{"formula": "YFe6Ga6", "sg": "#71", "xc": "r²SCAN", "shear modulus [GPa]": 71, "Young's modulus [GPa]": 180}
{"formula": "YTiO3F", "sg": "#12", "xc": "r²SCAN", "lattice thermal conductivity along a at 300 K by the Boltzmann equation in r2SCAN [W/(m K)]": 3.83, "lattice thermal conductivity along b at 300 K by the Boltzmann equation in r2SCAN [W/(m K)]": 6.09, "lattice thermal conductivity along c at 300 K by the Boltzmann equation in r2SCAN [W/(m K)]": 3.09, "free path beyond which half of the heat is carried at 300 K by the Boltzmann equation in r2SCAN [nm]": 22.8, "mean lattice thermal conductivity with one isotope of each element at 300 K by the Boltzmann equation in r2SCAN [W/(m K)]": 4.21, "share of the heat-carrying phonons' scattering that is by four-phonon collisions at 300 K by the Boltzmann equation in r2SCAN [%]": 7.0}
{"formula": "Hf3SnO8", "sg": "#3", "xc": "a calculation of effective masses (r2SCAN on HSE06's structure, without spin-orbit coupling)", "density-of-states mass of the electrons [mₑ]": 1.15, "density-of-states mass of the holes [mₑ]": 5.48, "mean hole mass [mₑ]": 3.53, "electrons' least distance to the next band, among the states near their edge [eV]": 1.04, "electron mass in the lightest direction [mₑ]": 0.94, "electron mass in the heaviest direction [mₑ]": 1.82}
{"formula": "Mn2V3O8", "sg": "#29", "xc": "r2SCAN+U", "density [g/cm³]": 4.50, "energy above competing phases [meV/atom]": 38}
{"formula": "calcite-type manganese carbonate", "xc": "Boltzmann equation in r2SCAN+U", "remark": "without scattering by spins", "ratio of the best direction's lattice thermal conductivity to the worst's at 300 K by the Boltzmann equation in r2SCAN+U": 1.03, "lattice thermal conductivity in its worst direction at 300 K by the Boltzmann equation in r2SCAN+U [W/(m K)]": 6.57, "mean lattice thermal conductivity in r2SCAN+U at 300 K [W/(m K)]": 6.68, "measured": "thermal conductivity = 3.85 W/(m K) (polycrystal, 97% dense, 304 K, measured on a machined disk)"}
{"formula": "Tb2MnC4", "sg": "#72", "xc": "r²SCAN", "remark": "4f moments left out", "largest atomic moment [μB]": 2.53, "magnetisation [T]": 0.00, "size of the spin polarisation at Fermi level [%]": 0.00, "lead of parallel spins over the best other order [meV per magnetic atom]": -125}
{"formula": "layered hexagonal MgMoN2", "case": "plane: (1 1 0), donors: 5, acceptors: 5, bias: 0.3", "xc": "Kwant, on bands from HSE06 with spin-orbit coupling", "remark": "or more, for an indirect gap, without phonons", "tunnelling resistance at zero bias [log₁₀ of Ω cm²]": 5}
{"formula": "ScTe5", "sg": "#2", "xc": "HSE", "calculated least direct gap [eV]": 0.94, "density [g/cm³]": 5.43, "energy above competing phases [meV/atom]": 177}
{"formula": "InAlTe3", "sg": "#9", "xc": "r²SCAN", "calculated Kane energy of the transition across the least direct gap [eV]": 2.25}
{"formula": "CdGaSbTe", "sg": "#29", "case": "(010) surface", "xc": "r2SCAN+rVV10", "surface energy [J/m2]": 0.3}
{"formula": "CaAg3Ge", "sg": "P4/nmm", "xc": "r2SCAN+rVV10", "volume [Å³/atom]": 21}
{"formula": "titanium diantimonide", "sg": "#140", "xc": "r²SCAN", "formation energy [eV/atom]": -0.4}
{"formula": "ZnBeTe2", "sg": "#122", "case": "temperature: 300", "xc": "Boltzmann equation in PBEsol", "mean lattice thermal conductivity at 300 K by the Boltzmann equation in PBEsol [W/(m K)]": 16.93, "lattice thermal conductivity in its worst direction at 300 K by the Boltzmann equation in PBEsol [W/(m K)]": 16.03, "ratio of the best direction's lattice thermal conductivity to the worst's at 300 K by the Boltzmann equation in PBEsol": 1.08, "mean width of the phonons, as a share of their frequency, at 300 K by the Boltzmann equation in PBEsol [%]": 0.54, "share of the lattice thermal conductivity that is tunnelling between modes at 300 K by the Boltzmann equation in PBEsol [%]": 0.82}
{"formula": "LaAu3Si2", "sg": "#191", "xc": "r²SCAN", "density [g/cm³]": 11.11, "energy above competing phases [meV/atom]": 246, "cohesive energy [eV/atom]": 4.26, "states at Fermi level [per eV per atom]": 0.33}
{"formula": "Sc4GeN3", "sg": "P63/mmc", "xc": "r²SCAN", "resistivity at 300 K of a square wire 8 nm wide in r2SCAN, with any correction for spin-orbit coupling [μΩ cm]": 43.9, "Drude lifetime of the electrons at 300 K in r2SCAN, with any correction for spin-orbit coupling [fs]": 13.2, "phonon-limited resistivity at 77 K by Ziman's formula in r2SCAN, with any correction for spin-orbit coupling [μΩ cm]": 6.76, "plasma energy in r2SCAN [eV]": 3.37, "rise of the phonon-limited resistivity with temperature at 300 K in r2SCAN, with any correction for spin-orbit coupling [% per K]": 0.358, "ratio of the highest to the lowest resistivity by direction in r2SCAN, with any correction for spin-orbit coupling": 9.24}
{"formula": "CuGaSeS", "sg": "#9", "case": "temperature: 300", "xc": "derived from AMSET without the carriers' screening of phonons (r2SCAN's bands fitted to HSE06's, with spin-orbit coupling), and from the phonons' Boltzmann equation (r2SCAN)", "peak figure of merit with electrons at 300 K for the calculated lattice": 0.019}